First-principles data

[DFT-PBEsol] GeO6SrTe [P312]: mean atomic volume = 14 Å³/atom; vs measured: volume 13.34 Å³/atom (diffraction)
[DFT-r2SCAN] FeNi3P2 [C2/c]: mean atomic volume = 11 Å³/atom
[DFT-PBEsol] Co5GeMn6 [Cmmm]: mean atomic volume = 12 Å³/atom
[DFT-r2SCAN] BiCuPdSe3 [P2_12_12_1]: mean atomic volume = 23 Å³/atom; vs measured: volume 22.66 Å³/atom (diffraction)
[DFT-HSE06] La2NbO8Ta [C2]: mean atomic volume = 14 Å³/atom
[MEAM (force field)] Al2Pt3 [P6_3/mmc]: mean atomic volume = 16 Å³/atom
[LAK] Sr2OsRhO6 [R-3]: mean atomic volume = 13 Å³/atom
[DFT-r2SCAN] Ag2GeHgOSTe2 [P1] (remark: doubtful: it relaxed to a cell whose proportions differ from the given one's by over 8%): mean atomic volume = 24 Å³/atom
[DFT-r2SCAN] GeLa2SiZn2 [C222_1]: mean atomic volume = 23 Å³/atom
[DFT-HSE06] In2NbVO8 [I-4]: mean atomic volume = 11 Å³/atom
[DFT-HSE06] Be3Mg3NiO8 [C2/m]: mean atomic volume = 8 Å³/atom
[DFT-r2SCAN] Cd8O3S2SeTe2 [Pmm2]: mean atomic volume = 24 Å³/atom
[DFT-r2SCAN] Ba2CdAsBi [Cmc21]: mean atomic volume = 36 Å³/atom
[DFT-PBEsol] AuCuSi2Y2 [P-6m2]: mean atomic volume = 19 Å³/atom
[DFT-PBEsol] NiPd3S4 [P4_2/m]: mean atomic volume = 16 Å³/atom
[DFT-r2SCAN] YPd6Zn5 [Cmmm]: mean atomic volume = 15 Å³/atom
[MS-B86bl] Hf2NiSi2 [P4/mbm]: mean atomic volume = 16 Å³/atom
[DFT-r2SCAN] In2O6SnSr [R-3]: mean atomic volume = 16 Å³/atom
[DFT-PBEsol] LiNa4O5Sb [Cm]: mean atomic volume = 13 Å³/atom
[DFT-PBEsol] LiNb2O12Sr4Ta [I4/mmm]: mean atomic volume = 13 Å³/atom
[PET-MAD-S 1.6 (machine-learned potential)] MgCdTe2 [C2/m]: mean atomic volume = 27 Å³/atom
[DFT (LDA)] CGe3Si4 [Cm]: mean atomic volume = 18 Å³/atom
[DFT-PBEsol] Sc3Co2Zn [P4/mmm]: mean atomic volume = 16 Å³/atom
[DFT-PBEsol] BaCuGeSr [R3m]: mean atomic volume = 34 Å³/atom